First-principles data

Sr2ZrGeO6 [C2/m] was studied in SevenNet-0 (machine-learned potential), where its volume equals 12.9 Å³ per atom.

Ga4SbN3 [P-43m] was studied in PBEsol+D3, where its volume equals 15.1 Å³ per atom.

Within GGA-PBEsol, diamond cubic Si [Fd-3m] is found to have a volume of 20.0 Å³ per atom. Experimentally, it has a volume of 20.02 Å³/atom (298 K, diffraction).

Sr2ZnBi2 [Ibam] (under uniaxial strain of +2.4% in the [001] direction) was studied in GGA-PBE, where its volume equals 34.9 Å³ per atom.

ordered In0.5Al0.5P0.5As0.5 [R3m] ((10-10) plane strained biaxially by -1%) was studied in GGA-PBEsol, where its volume equals 23.8 Å³ per atom.

AlGa3O6 [Pm] was studied in SevenNet-l3i5 (machine-learned potential), where its volume equals 10.3 Å³ per atom.

antimony tritelluride [R-3m] (under 4.5 GPa pressure) was studied in DFT-LDA, where its volume equals 28.9 Å³ per atom. When Sb2Te3 (R-3m) at ambient pressure is measured, the volume is 31.24 Å³/atom (diffraction).

Within r²SCAN, cubic lanthanum iron oxide [Pm-3m] (under 2.5 GPa pressure) (remark: doubtful) is found to have a volume of 11.6 Å³ per atom. Measurements on LaFeO3 (Pnma) at ambient pressure find a volume of 12.14 Å³/atom (275 K, diffraction).

Within GGA-PBEsol, PtNi3GeSi3 [Pm] (+1.2% uniaxial strain along [010]) is found to have a volume of 13.0 Å³ per atom.

Within MACE-MPA-0 (machine-learned potential), rhombohedral lanthanum aluminum oxide (under uniaxial strain of +0.75% in the [11-20] direction) is found to have a volume of 11.2 Å³ per atom. Experimentally, unstrained LaAlO3 (R-3c) has a volume of 11.05 Å³/atom (diffraction).

Within SevenNet-0 (machine-learned potential), Ca2ZnF6 [Immm] is found to have a volume of 12.9 Å³ per atom.

Within DFT-LDA, Ge4S2SeTe [Pm] (-2% biaxial strain in the (001) plane) is found to have a volume of 20.6 Å³ per atom.

Within GGA-PBEsol, LaTiO2S [P4/mmm] is found to have a volume of 14.8 Å³ per atom.

Within PET-OMAD-S (machine-learned potential), HgZn2Se3 [Immm] (at 2.5 GPa) is found to have a volume of 19.2 Å³ per atom.

LiPd2Sb [Fm-3m] was studied in GGA-PBEsol, where its volume equals 15.5 Å³ per atom.

ordered In0.75Al0.25P0.25As0.75 [Pm] was studied in GGA-PBEsol, where its volume equals 26.0 Å³ per atom.

KBe2BO3F2 [R32] (under 20 GPa pressure) was studied in PET-OMat-S (machine-learned potential), where its volume equals 8.4 Å³ per atom. In the lab, KBe2BO3F2 (R32) at ambient pressure shows a volume of 11.78 Å³/atom (diffraction).

AuCuSn2 [P-3m1] ((10-10) plane strained biaxially by +1.5%) was studied in GGA-PBEsol, where its volume equals 20.5 Å³ per atom.

TaCoGe2Si2 [R3m] was studied in GGA-PBE, where its volume equals 15.8 Å³ per atom.

Within MACE-MPA-0 (machine-learned potential), SrTiNi2Bi2 [R3m] ((0001) plane strained biaxially by -1.6%) is found to have a volume of 23.0 Å³ per atom.

tin(II) oxide [Fm-3m] was studied in PET-OMat-S (machine-learned potential), where its volume equals 16.8 Å³ per atom. In experiments on SnO (P4/nmm), the volume is 17.46 Å³/atom (diffraction).

Within GGA-PBEsol, beta-Si3N4 [P63/m] (-0.8% biaxial strain in the (0001) plane) is found to have a volume of 10.3 Å³ per atom. In experiments on unstrained Si3N4 (P63/m), the volume is 10.40 Å³/atom (295 K, diffraction).

Within GGA-PBE, ordered HgSe0.25Te0.75 [P3m1] (remark: doubtful) is found to have a volume of 35.4 Å³ per atom.

Within DFT-LDA, CoAl2 [P-3m1] (treated as non-magnetic) is found to have a volume of 13.0 Å³ per atom.

dimolybdenum nitride [R-3m] was studied in r²SCAN, where its volume equals 12.0 Å³ per atom. Experimentally, Mo2N (I41/amd) has a volume of 11.76 Å³/atom (diffraction).

germanium was studied in GFN1-xTB (tight binding), where its volume equals 24.4 Å³ per atom. In the lab, it shows a volume of 22.63 Å³/atom (diffraction).

ZrMoCN [P3m1] was studied in vdW-DF-cx, where its volume equals 11.4 Å³ per atom.

Y2Mg3Cd5 [Amm2] was studied in GGA-PBEsol, where its volume equals 23.7 Å³ per atom.

Within r2SCAN+D3(BJ)-ATM, chalcopyrite CuGaTe2 [I-42d] (+0.8% biaxial strain in the (001) plane) is found to have a volume of 27.1 Å³ per atom.

T′-Pr2CuO4 [I4/mmm] (+0.5% biaxial strain in the (001) plane) was studied in MACE-MPA-0 (machine-learned potential), where its volume equals 14.3 Å³ per atom. As measured, unstrained Pr2CuO4 (I4/mmm) has a volume of 13.69 Å³/atom (diffraction).

Within SevenNet-l3i5+D3(BJ) (machine-learned potential), CuInBr4 [C2/m] (under 2 GPa pressure) is found to have a volume of 24.7 Å³ per atom.

Within Stillinger-Weber (force field), ordered ZnS0.2Se0.6Te0.2 [Imm2] ((001) plane strained biaxially by +1.5%) is found to have a volume of 23.7 Å³ per atom.